{"compound": "Y2PtP2S", "space_group": "P4/nmm", "method": "r²SCAN+rVV10", "crystallographic density Dx [g/cc]": 6.48, "energy above the convex hull of competing phases [meV/atom]": 332, "cohesive energy (E_coh) [eV per atom]": 5.57, "Fermi-level density of states [per eV per atom]": 0.31}
{"compound": "Mg3Ta2N4", "space_group": "Pmn21", "method": "r2SCAN meta-GGA", "ΔEf [eV per atom]": -1.17}
{"compound": "Cs4PH2I3", "space_group": "Fmm2", "system": "(131) surface", "method": "r2SCAN meta-GGA", "surface energy σ [J/m²]": 0.14}
{"compound": "Sc2Mn3Ni", "space_group": "R-3m, #166", "system": "(01-12) face", "method": "r2SCAN meta-GGA", "surface energy σ [J/m²]": 1.77}
{"compound": "Th2Tc3Fe", "space_group": "C2/m, #12", "system": "no spin", "method": "r2SCAN meta-GGA", "crystallographic density Dx [g/cc]": 12.12, "cohesive energy (E_coh) [eV per atom]": 5.84, "Fermi-level density of states [per eV per atom]": 1.316}
{"compound": "Sc2Co3Si5", "space_group": "C2/c", "method": "r2SCAN meta-GGA", "crystallographic density Dx [g/cc]": 4.99, "energy above the convex hull of competing phases [meV/atom]": -3, "cohesive energy (E_coh) [eV per atom]": 5.24, "Fermi-level density of states [per eV per atom]": 0.28}
{"compound": "Nb2PdSn2", "space_group": "Imma, #74", "method": "r2SCAN meta-GGA", "crystallographic density Dx [g/cc]": 8.96, "energy above the convex hull of competing phases [meV/atom]": 55, "cohesive energy (E_coh) [eV per atom]": 4.97, "Fermi-level density of states [per eV per atom]": 0.53}
{"compound": "TiGe", "space_group": "Pnma, #62", "method": "a learned potential, on a structure that the potential relaxed and DFT didn't", "MLIP-relaxed volume (no DFT relaxation) [Å³ per atom]": 15.88, "MLIP formation energy (MLIP-relaxed structure, no DFT relaxation) [eV per atom]": -0.576, "machine-learned force field energy above the hull of competing phases (MLFF-optimised geometry, not optimised by DFT) [meV/atom]": 40}
{"compound": "B1 SrO", "method": "r2SCAN meta-GGA", "crystallographic density Dx [g/cc]": 5.01, "energy above the convex hull of competing phases [meV/atom]": -830, "cohesive energy (E_coh) [eV per atom]": 5.29, "experiment": "density 5.1 g/cm³ (cubic, 298 K), cohesive energy 5.205 eV per atom"}
{"compound": "TiNb3S6", "space_group": "P6322", "system": "double counting: fixed, bands: pbesol, kelvin: 600", "method": "PBEsol+DMFT at 600 K with a fixed double counting, paramagnetic", "Eg (DMFT, paramagnetic) [eV]": 0.0, "DMFT long-time local moment along one axis in the paramagnetic state, maximum over sites [Bohr magnetons]": 1.00, "maximum DMFT instantaneous local moment √⟨m_z²⟩ [Bohr magnetons]": 1.66}
{"compound": "BaSO4", "space_group": "Pnma", "method": "HSE06 hybrid DFT", "calculated energy gap [eV]": 8.13}
{"compound": "Sc2ZrRu", "space_group": "Cmcm, #63", "method": "r2SCAN meta-GGA", "crystallographic density Dx [g/cc]": 5.59, "energy above the convex hull of competing phases [meV/atom]": 58, "cohesive energy (E_coh) [eV per atom]": 5.34, "Fermi-level density of states [per eV per atom]": 0.96}
{"compound": "Sc2SbTe5", "space_group": "C2/m, #12", "method": "r²SCAN+rVV10", "calculated energy gap [eV]": 0.42}
{"compound": "GaSe", "space_group": "Iba2", "method": "vdW-DF-cx", "ΔEf [eV per atom]": -0.45, "experiment": "GaSe (P-6m2): formation enthalpy -159 kJ/mol (298 K)"}
{"compound": "Ac4Ni4Hf3Sn4F8", "space_group": "P-3m1, #164", "method": "HSE06 hybrid DFT", "crystallographic density Dx [g/cc]": 8.97}
{"compound": "Sm2MoMn2FeGe4", "space_group": "P-4m2, #115", "system": "(103) face", "method": "r2SCAN meta-GGA", "surface energy σ [J/m²]": 1.20}